Task: estimate the DFT (LDA) result for Au₃Cu₅ (Cmmm, orthorhombic) (+2.4% biaxial strain in the (001) plane).
Answer: computed band-gap energy 0.00 eV

Q: What does DFT (r2SCAN) give for In₅Ga₂AsSb₆ (R3m, rhombohedral)?
A: The computed band-gap energy is 0.00 eV.

Measurements on unstrained NbS2 (3-layer polytype, R3m) find a highest zone-centre phonon of 450 cm⁻¹ (Raman spectroscopy).
Task: estimate the r²SCAN+D3(BJ) result for 3R-niobium disulfide (+4.5% shear strain between [11-20] and [0001]) (remark: without LO-TO splitting).
Answer: top zone-centre optical mode 393 1/cm

Q: What does optB88-vdW give for MgHgO2 (R-3m)?
A: The enthalpy of formation is -1.83 eV/atom.

Q: What does DFT (r2SCAN) give for TiTaNb2N4 (P4mm)?
A: The atomic volume is 10.4 Å³ per atom.

Task: estimate the WC result for Zr₂PdSi₂ (Immm, orthorhombic).
Answer: computed band-gap energy 0.00 eV

Q: What does DD-PBE0 give for MgZnGeS₄ (I4̄, tetragonal)?
A: The computed band-gap energy is 3.83 eV.

Q: What does r²SCAN+D3(BJ) give for ordered PbSi₀.₂₅Ge₀.₇₅ (P3m1, trigonal)?
A: The N(E) within ~0.2 eV of E_F is 0.138 states/eV per atom.

Q: What does GW (G0W0@PBEsol) give for sinoite (disilicon dinitride oxide) (-1.6% biaxial strain in the (100) plane)?
A: The computed E_g^dir is 7.311 eV.

Task: estimate the vdW-DF-cx result for AgZrZn₂ (P4/mmm, tetragonal) (remark: doubtful: it includes the strain energy of another functional's geometry).
Answer: enthalpy of formation -0.21 eV/atom

Task: estimate the WC result for zinc-blende beryllium telluride (-1.2% biaxial strain in the (110) plane).
Answer: ΔE vs. the undeformed cell 2.831 meV atom⁻¹ and mean in-plane stress (negative in compression) -1.667 GPa

Q: What does r²SCAN+D3(BJ) give for BiTe₂ (C2/m, monoclinic)?
A: The computed band-gap energy is 0.51 eV.

Task: estimate the PET-MAD-S 1.6+D3(BJ) (machine-learned potential) result for TeSe₂ (C2, monoclinic) (remark: doubtful: it relaxed to a cell whose proportions differ from the given one's by over 8%; without LO-TO splitting).
Answer: top zone-centre optical mode 210 1/cm

Q: What does hybrid DFT (HSE06) give for MgMoCl₆ (R3̄, rhombohedral)?
A: The enthalpy of formation is -1.30 eV/atom.

Q: What does DFT (LDA) give for Cs₂TlTaSe₄ (I4̄2m, tetragonal) (remark: doubtful)?
A: The hole effective mass m_h* harmonically averaged over directions is 1.113 m₀.

Task: estimate the DFT (r2SCAN) result for Bi₂In₂S₅O (P1, triclinic) (-0.75% biaxial strain in the (010) plane) (remark: without LO-TO splitting).
Answer: top zone-centre optical mode 472 1/cm

In experiments on ZnS (P63mc), the band gap is 3.84 eV (6H).
Q: What does AM05 give for 6H-zinc sulfide?
A: The computed band-gap energy is 2.20 eV.

Task: estimate the hybrid DFT (HSE06) result for TaVMoRu (P4mm, tetragonal) (+0.5% biaxial strain in the (100) plane) (remark: without LO-TO splitting).
Answer: top zone-centre optical mode 331 1/cm

Q: What does PET-MAD-S 1.6 (machine-learned potential) give for Au3Cu (Pm-3m) (+2% biaxial strain in the (110) plane, other dimensions held)?
A: The lowest ω_opt(Γ) (< 0 if imaginary) is 57.61 1/cm.

Q: What does hybrid DFT (HSE06) give for ScHfN (P6̄m2, hexagonal)?
A: The enthalpy of formation is -1.28 eV/atom.

Task: estimate the DFT (r2SCAN) result for Sn₂PbSi₅ (P4̄2m, tetragonal) (-2.25% uniaxial strain along [001]) (remark: without LO-TO splitting).
Answer: top zone-centre optical mode 428 1/cm

Q: What does hybrid DFT (HSE06) give for Pd₂GaSi (P4/mmm, tetragonal) (remark: doubtful: it includes the strain energy of another functional's geometry)?
A: The enthalpy of formation is -0.57 eV/atom.

Task: estimate the DFT (r2SCAN) result for La₂MnCoSi₆ (Amm2, orthorhombic) (-0.75% biaxial strain in the (001) plane).
Answer: N(E) within ~0.2 eV of E_F 0.407 states/eV per atom, ΔE vs. the undeformed cell 1.322 meV atom⁻¹ and mean in-plane stress (negative in compression) -1.643 GPa

Task: estimate the DFT (r2SCAN) result for Co₂PtNi (I4/mmm, tetragonal) (-3% biaxial strain in the (100) plane).
Answer: lowest ω_opt(Γ) (< 0 if imaginary) 157.4 1/cm